C16H26O2S2 (P-1): calculated and measured properties

Volume. Calculations give 8.6 Å³/atom with r²SCAN+rVV10. Experiment gives 9.39 Å³/atom (293 K, diffraction).